Calculated properties

Compound, Space group, System, Theory, Computed energy gap [eV], experiment
orthorhombic SrHfO3, No. 62, on the r2SCAN structure, G0W0 from HSE06, 6.94, "SrHfO3 (Pnma): band gap = 6.1 eV (film, spectroscopic ellipsometry)"